Within WC, Cd2Be2STe3 in P3m1 is found to have a theoretical band gap of 0.43 eV. Within rev-vdW-DF2, WMoS4 in P-6m2 (-3% uniaxial strain along [11-20]) is found to have a theoretical band gap of 0.91 eV. Experimentally, unstrained WMoS4 (alloy, P63/mmc) has a band gap of 1.4 eV (photoluminescence at ambient conditions). Within DFT (PBEsol), Hg₄Se₂STe in Pm is found to have an average volume per atom of 29.3 A^3/atom. Within PET-OMat-S (machine-learned potential), BaMoO4 in Cmcm is found to have a B0 of 35 GPa. In experiments on BaMoO4 (scheelite, I41/a), the bulk modulus is 56 GPa (high-pressure synchrotron powder X-ray diffraction).